DFT results

compound	symmetry	system	method	remark	result	observed
Ga2Te5	I4/m	-	TASK	-	theoretical smallest valence-to-conduction band gap at the same k-point 1.801 eV	Ga2Te5 (I4/m): smallest direct gap 1.36 eV (film, optical absorption corrected for scattering)
Al₄GaN₅	Immm	+1.5% uniaxial strain along [010]	DFT-PBEsol	-	lowest optical-branch frequency at the BZ center (negative for an imaginary mode) 171.8 cm⁻¹; direction-averaged lattice contribution to the thermal conductivity at 300 K 25.48 W/m-K; orientation-averaged phonon thermal conductivity at 300 K for isotopically pure material 25.60 W/m-K	-
AgLuBa₂O₄	P4/mmm	-	DFT-r2SCAN	-	harmonic average of the effective mass of holes over crystal directions 0.855 m₀	-
PdAg4Sn	C2/m	-	DFT-PBEsol	-	mean atomic volume 17.1 Å³/atom	-
PbHgAg₂Se₂Te₂	Fmm2	-	PET-OMAD-S (machine-learned potential)	metallic, and in good metals electrons carry most of the heat; the lattice part leaves out scattering by electrons, so may be too high	lowest optical-branch frequency at the BZ center (negative for an imaginary mode) 18.51 cm⁻¹; direction-averaged lattice contribution to the thermal conductivity at 300 K 0.362 W/m-K; orientation-averaged phonon thermal conductivity at 300 K for isotopically pure material 0.362 W/m-K	-
NaKRbAs	P6₃mc	-	BLYP	-	elastic modulus C44 7.98 GPa; Poisson's ratio from the Hill-averaged bulk and shear moduli 0.247; v_L (polycrystal) 2.774 km s⁻¹; v_t (polycrystal) 1.608 km s⁻¹; Debye temperature (elastic) 158.4 K	-
Ru2NiAl3	P4/mmm	-	DFT-PBEsol	-	average DOS within approximately ±0.2 eV of the Fermi level 0.588 states/eV per atom	-
Ni₂LaBaAs₂	P-3m1	-	PET-OMat-S (machine-learned potential)	-	G_H 30.43 GPa; VRH-averaged elastic modulus E 80.24 GPa; elastic modulus C11 122.1 GPa; elastic modulus C12 63.57 GPa; elastic modulus C13 47.96 GPa; elastic modulus C33 104.9 GPa	-
MgGaScSe2Te2	C2	-	vdW-DF	-	mean atomic volume 33.5 Å³/atom	-
Ga2Al2P3N	R3m	-	DFT-r2SCAN	-	ΔH_f -0.54 eV per atom	-
TlKH₂I₄	I422	-	PET-MAD-S 1.6 (machine-learned potential)	-	bulk elastic modulus 13 GPa	-
In₂SrI₄	C2/m	-2.4% biaxial strain in the (010) plane	rVV10	without LO-TO splitting	maximum zone-center phonon frequency (no LO-TO splitting) 138 cm⁻¹	-
AlGaCu₂Se₄	I-42m	-	MACE-MPA-0 (machine-learned potential)	-	G_H 25.28 GPa; VRH-averaged elastic modulus E 66.68 GPa; elastic modulus C11 80.25 GPa; elastic modulus C12 51.28 GPa; elastic modulus C13 50.83 GPa; elastic modulus C33 86.18 GPa	-
Ca₂SrO₃	Immm	-	LDA (VWN)	-	theoretical E_gap 2.70 eV	-
IrTa₃	Pm-3n	on the lattice of Mo3Ir	WC	-	average DOS within approximately ±0.2 eV of the Fermi level 0.465 states/eV per atom	-
Y3CuZn2Al3	P-62m	-	BLYP	-	mean atomic volume 20.8 Å³/atom	-
Zr₃SSe₅	P3m1	+1% biaxial strain in the (0001) plane	r2SCAN+D3(BJ)	-	mean atomic volume 25.5 Å³/atom	-
TiHf₂Ag	P4/mmm	-	MACE-MPA-0 (machine-learned potential)	-	mean atomic volume 19.8 Å³/atom	-
AgBaSeF	P4/nmm	-	M06-SX	-	theoretical E_gap 2.40 eV	-
AlRbCs₂Cl₆	Fm-3m	-	DFT-HSE06	-	theoretical smallest valence-to-conduction band gap at the same k-point 6.074 eV	-
PdNi₂Cr	P4/mmm	-	DFT (LDA)	-	theoretical E_gap 0.00 eV	-
TiZnGa2	P4/mmm	-	DFT-r2SCAN	-	average DOS within approximately ±0.2 eV of the Fermi level 0.260 states/eV per atom; Fermi-surface average of v_F 7.215 10⁵ m/s; unscreened plasma energy averaged over polarisation directions 5.320 eV; Drude plasma frequency for light polarized in the basal plane 5.235 eV; Drude plasma frequency for light polarized along c 5.485 eV; direction-averaged ρλ 14.46 10⁻¹⁶ Ω m²	-
TlSbF₆ (thallium(I) hexafluoroantimonate)	R-3m	+3% shear strain between [1-100] and [11-20]	DFT-r2SCAN	-	theoretical E_gap 4.90 eV	-
C40 chromium disilicide	P6₂22	-1% biaxial strain in the (0001) plane	WC	-	theoretical E_gap 0.37 eV	unstrained CrSi2 (P6222): band gap 0.3 eV (approximate value)